First-principles data

Compound, Case, Functional, Volume [A^3/atom], expt.
15R-ZnS, pressure: 12 GPa, DFT (PBEsol), 17.1, "ZnS (15-layer polytype, R3m) at ambient pressure: volume 19.85 Å³/atom (diffraction)"